| Crystal | Symmetry | Case | Functional | Volume per atom [Å^3/atom] | measured |
|---|---|---|---|---|---|
| SiSn | No. 187 | biaxial ε$_∥$ = -1.6%, (0001) plane | r2SCAN | 26.4 | - |
| rock-salt GeS | Fm-3m | - | PBEsol | 19.0 | GeS (Pnma): volume = 20.54 Å³/atom (diffraction) |
| cubic AlAs | - | - | SevenNet-0 (machine-learned potential) | 23.5 | volume = 22.67 Å³/atom (diffraction) |
| Ti2TaC3 | P-3m1 | - | optB86b-vdW | 10.5 | - |